Compound & Symmetry & Case & observed & Method & Remark & Result \\
\hline
thortveitite-type cadmium pyrovanadate & - & - & Cd2V2O7 (P-1): volume 12.79 Å³/atom (296 K, diffraction) & DFT-PBE & - & V/N 14.6 Å3/atom \\
BiRbSe$_{2}$ & R$\bar{3}$m & - & - & DFT-PBE & - & ΔH$_{f}$ -0.79 eV atom⁻¹ \\
Ni4AuCuSn2 & R-3m & -3.6% biaxial strain in the (10-10) plane & - & DFT-PBE & - & DOS within ~0.2 eV of E$_{F}$ 0.614 states/eV per atom; strain-induced change in total energy 13.64 meV per atom; average of the two in-plane principal stresses (tension taken as positive) -4.456 GPa \\
Mo$_{2}$SSe$_{3}$ & P2/m & +4.5% shear strain between [010] and [001] & - & HSE06@PBE & - & theoretical band gap E$_{g}$ 1.24 eV \\
Co2PBr & P-6m2 & - & - & MACE-MPA-0 (machine-learned potential) & - & softest optical mode frequency at q = 0 (negative if unstable) 57.81 cm-1 \\
LaScO$_{3}$ (lanthanum scandate) & P3m1 & - & - & MACE-MPA-0 (machine-learned potential) & doubtful: the cell is unstable against strain in DFT & c$_{11}$ 152.1 GPa; c$_{12}$ 132.8 GPa; c$_{13}$ 62.00 GPa; c$_{33}$ 117.5 GPa; c$_{44}$ 45.18 GPa \\
Mo$_{4}$Se$_{5}$Te$_{3}$ & Pm & - & - & r²SCAN+D3(BJ) & - & V/N 22.4 Å3/atom \\
B$_{2}$NP & R3m & - & - & GFN1-xTB (tight binding) & - & compression modulus 214 GPa \\
Na3F2Cl & Immm & Immm order & - & DFT-r2SCAN & - & V/N 15.6 Å3/atom \\
NbO$_{6}$RuSr$_{2}$ & P4/mmm & +2% uniaxial strain along [001] & - & DFT-r2SCAN & - & theoretical band gap E$_{g}$ 0.00 eV \\
MoSe$_{4}$W & - & nanosheet, on the lattice of WMoS4 & - & DFT-PBE & - & ionisation energy 5.05 eV \\
Ge$_{3}$N$_{8}$Si$_{3}$ & C2 & -0.5% uniaxial strain along [100] & - & GLLB-SC & - & theoretical band gap E$_{g}$ 4.42 eV \\
Ni$_{12}$P$_{7}$Zr$_{2}$ & P$\bar{6}$ & - & volume 11.93 Å³/atom (diffraction) & DFT-PBE & - & V/N 11.9 Å3/atom \\
Ta3Sn & Pm-3n & - & - & LAK & - & DOS within ~0.2 eV of E$_{F}$ 1.029 states/eV per atom \\
HfSe$_{2}$ (hafnium diselenide) & Fm$\bar{3}$m & - & - & DFT-PBE & - & DOS within ~0.2 eV of E$_{F}$ 0.290 states/eV per atom; mean Fermi speed 5.242 10⁵ m/s \\
CoNi$_{3}$Pt$_{2}$Si$_{6}$ & P4mm & - & - & DFT-PBEsol & - & V/N 12.4 Å3/atom \\
O$_{5}$Rb$_{2}$Sn$_{2}$ & P4/mmm & - & - & DFT-PBEsol & - & V/N 16.2 Å3/atom \\
AlGaO$_{3}$ & R32 & -2% biaxial strain in the (0001) plane & - & DFT-PBEsol & - & unit-cell edge length a 4.798 angstrom; c-axis length 13.41 angstrom; D$_{calc}$ 5.392 g/cm³; average nearest-neighbor distance 1.878 angstrom; shortest bond length from Al to its first coordination sphere 1.855 angstrom; first-shell Al bond distance (max.) 1.967 angstrom \\
S$_{3}$Se$_{2}$SnZn$_{4}$ & R3m & - & - & DFT-PBE & without LO-TO splitting & highest optical phonon frequency at Γ 320 cm-1 \\
NaNO2 & Imm2 & +2% uniaxial strain along [010] & unstrained NaNO2 (Imm2): optical gap 3.22 eV (77 K, optical absorption onset) & DFT-PBE & - & theoretical minimum vertical band gap 2.593 eV \\
GdLaPd4 & F-43m & - & - & PET-OMat-S (machine-learned potential) & - & G$_{VRH}$ 33.66 GPa; Hill Young's modulus E$_{H}$ 91.77 GPa; c$_{11}$ 143.6 GPa; c$_{12}$ 95.84 GPa; c$_{44}$ 42.38 GPa \\
BrIn$_{2}$P & Ima2 & - & - & DFT (LDA) & - & V/N 25.8 Å3/atom \\
CHf$_{2}$N$_{2}$V & P3m1 & - & - & DFT-PBE & - & DOS within ~0.2 eV of E$_{F}$ 0.393 states/eV per atom; free-carrier plasma energy averaged over all directions 4.244 eV; basal-plane Drude plasma energy ħω_p 4.718 eV; intraband plasma energy for polarisation parallel to the c axis 3.083 eV; direction-averaged ρλ 12.40 10⁻¹⁶ Ω m²; basal-plane ρλ 9.859 10⁻¹⁶ Ω m² \\
CoFe & C2/m & +4.5% uniaxial strain along [010] & - & SevenNet-0 (machine-learned potential) & - & strain-induced change in total energy 10.26 meV per atom; axial stress under uniaxial loading (tensile positive) 7.508 GPa \\